Calculated properties

1. Al₆P₂As₃Sb (P3m1): DFT (r2SCAN) mass density 4.300 g/cm³, average nearest-neighbour interatomic distance 2.567 angstrom, cell length a 3.680 angstrom, c lattice constant 18.78 angstrom, mean first-shell distance ⟨R⟩ for the Al site 2.617 angstrom
2. thortveitite-type Mg₂As₂O₇ (C2/m), +3% (010) biaxial strain: DFT (r2SCAN) strain-induced change in total energy 12.53 meV per atom, mean in-plane stress σ∥ (positive = tensile) 5.593 GPa
3. Co₄InBi (P-6m2): DFT (PBEsol) V/N 14.0 Å³/atom
4. HfNb₃N₄ (Imm2), +1% (100) biaxial strain: DFT (r2SCAN) mean density of states in a window of roughly ±0.2 eV centred on EF 0.342 states/eV per atom, strain-induced change in total energy 4.262 meV per atom, mean in-plane stress σ∥ (positive = tensile) 6.354 GPa
5. TiZr₃O₈ (I4/mmm), using the HfZr₃O₈ cell parameters: DFT (r2SCAN) (remark: doubtful) average electron effective mass 2.01 m_0
6. CsLiTa₂O₆ (Pmm2): MACE-MPA-0 (machine-learned potential) (remark: doubtful: it relaxed to a cell whose proportions differ from the given one's by over 8%) frequency of the lowest Γ-point optical mode (negative values denote imaginary frequencies) 52.75 cm-1
7. LuInAl₂O₆ (Cm): DFT (PBEsol) formation enthalpy -2.89 eV per atom
8. tetragonal WO₃ (P4/nmm): AM05 formation enthalpy -2.22 eV per atom [expt.: WO3 (P21/c): formation enthalpy -843.4 kJ/mol]
9. Cd₂Mg₂S₃Se (P3m1): MACE-MPA-0 (machine-learned potential) frequency of the lowest Γ-point optical mode (negative values denote imaginary frequencies) 35.29 cm-1
10. AsNbS₄ (P-6m2): DFT (PBE) (remark: doubtful: it includes the strain energy of another functional's geometry) formation enthalpy -0.36 eV per atom
11. Ag₂AuSn (Fm-3m): DFT (PBE) formation enthalpy 0.00 eV per atom
12. Sr3HfTi2O9 (P4/mmm), +0.8% biaxial strain in the (110) plane: DFT (PBEsol) computed minimum direct band gap 2.014 eV
13. GaAlPSb (Pmm2), shear strain of +2.25% between the [010] and [001] directions: PW91 computed band gap 0.27 eV
14. 2H-Si, +1% (10-10) biaxial strain: DFT (PBEsol) V/N 20.4 Å³/atom [expt.: unstrained Si (Fd-3m): volume 20.02 Å³/atom (298 K, diffraction)]
15. CoZnO2 (P3m1), no spin: DFT (PBE) (remark: doubtful: it includes the strain energy of another functional's geometry) energy difference ΔE relative to the calculation started from ferromagnetic (FM) order 728.2 meV per Co atom
16. Ga₃Al₃P₅As (Pmm2), uniaxially strained by +1% along [100], zero transverse strain: DFT (PBE) average electron effective mass 0.18 m_0
17. rhombohedral BiFeO₃, under 20 GPa pressure: PBE0 computed band gap 3.67 eV
18. Mn₂CoNi (Pmmm), -1.2% (010) biaxial strain: DFT (PBE) cell length a 2.481 angstrom, b-axis length 3.586 angstrom, c lattice constant 4.968 angstrom, mass density 8.546 g/cm³, average nearest-neighbour interatomic distance 2.464 angstrom, minimum first-shell distance around Co 2.481 angstrom
19. MgPt (P213), -1% biaxial strain in the (001) plane: WC mean density of states in a window of roughly ±0.2 eV centred on EF 0.402 states/eV per atom
20. fcc Cr: DFT (PBE) (remark: doubtful) energy relative to bcc 396.2 meV per atom
21. Ga2AlSb3 (I-4m2): MACE-MPA-0 (machine-learned potential) V/N 29.8 Å³/atom
22. CdI2-type FeBr2 (P-3m1): DFT (PBE) mean density of states in a window of roughly ±0.2 eV centred on EF 0.879 states/eV per atom, mean Fermi velocity ⟨vF⟩ 1.370 10⁵ m/s, spin polarization near the Fermi level -100 %, max. atomic spin moment ms 3.476 Bohr magnetons [expt.: ordered moment 4.4 μB (CdI2-type, for Fe)]
23. NaAsSTe (Pmm2): DFT (PBE) mass density 4.165 g/cm³, average nearest-neighbour interatomic distance 2.681 angstrom, cell length a 3.963 angstrom, b-axis length 5.630 angstrom, c lattice constant 13.81 angstrom, mean first-shell distance ⟨R⟩ for the As site 2.907 angstrom
24. Cu₄OCl₂ (I4/mmm): GFN1-xTB (tight binding) V/N 15.5 Å³/atom